Simulation summary

C₇H₉NO₃ (space group P2₁/c)
functional: r2SCAN+rVV10
volume per atom: 9.0 Å³/atom

Sc4MgIn3 (space group Pmma)
functional: r2SCAN
volume per atom: 22.4 Å³/atom

C₁₂H₁₂Br₂N₄O₃ (space group P2₁)
functional: r2SCAN+rVV10
volume per atom: 10.3 Å³/atom

RhAu₃Sn₆ (space group P2₁/c)
functional: r2SCAN
volume per atom: 22.9 Å³/atom

Co₃RuIr₃ (space group P6₃/m)
functional: r2SCAN
volume per atom: 12.9 Å³/atom

Co₃Ni₁₂Rh (space group P4/mmm)
functional: r2SCAN
volume per atom: 10.9 Å³/atom

Ba₈PdAu₂Zn (space group P2/m)
functional: r2SCAN
volume per atom: 49.2 Å³/atom

BaSc₂S₄ (space group Pnma)
functional: r2SCAN
volume per atom: 22.9 Å³/atom

La₆Co₃In (space group P2₁/m)
functional: r2SCAN
volume per atom: 28.6 Å³/atom

YPt3Ga4 (space group P4/mmm)
functional: r2SCAN
volume per atom: 18.2 Å³/atom

Y2ScIn (space group Imm2)
functional: r2SCAN
volume per atom: 27.9 Å³/atom

Cs₂NaRh₃F₁₂ (space group R3̄m)
functional: r2SCAN
volume per atom: 16.5 Å³/atom

Ba3Be2[B4O9(OH)](BO3) (space group Cm)
functional: r2SCAN
volume per atom: 12.2 Å³/atom

Rb2NiO2 (space group I4/mmm)
functional: r2SCAN+U
volume per atom: 22.6 Å³/atom
experiment: volume = 22.82 Å³/atom (diffraction)

Er5Si3C (space group P63/mcm)
functional: r2SCAN
volume per atom: 21.2 Å³/atom

CoPt9Ga2 (space group P4/mmm)
functional: r2SCAN
volume per atom: 14.8 Å³/atom

Ti4Ni2O (space group Fd-3m)
functional: r2SCAN
volume per atom: 12.8 Å³/atom
experiment: volume = 12.98 Å³/atom (diffraction)

CaMgPdGa₂ (space group Imm2)
functional: r2SCAN
volume per atom: 20.2 Å³/atom

Y₂Rh₄AlGe₃ (space group P4̄m2)
functional: r2SCAN
volume per atom: 17.5 Å³/atom

MnVI₄ (space group P2/m)
functional: r2SCAN+U+rVV10
volume per atom: 33.2 Å³/atom

Na4Pd3RhO8 (space group C2/m)
functional: r2SCAN
volume per atom: 11.8 Å³/atom

NaCu₂NiCl₆ (space group P1̄)
functional: r2SCAN+U
volume per atom: 21.6 Å³/atom

RbTlPaBr₆ (space group P3̄1c)
functional: r2SCAN+rVV10
volume per atom: 39.9 Å³/atom

Mg₂Ag₇ZnSb₂ (space group Cmmm)
functional: r2SCAN
volume per atom: 19.3 Å³/atom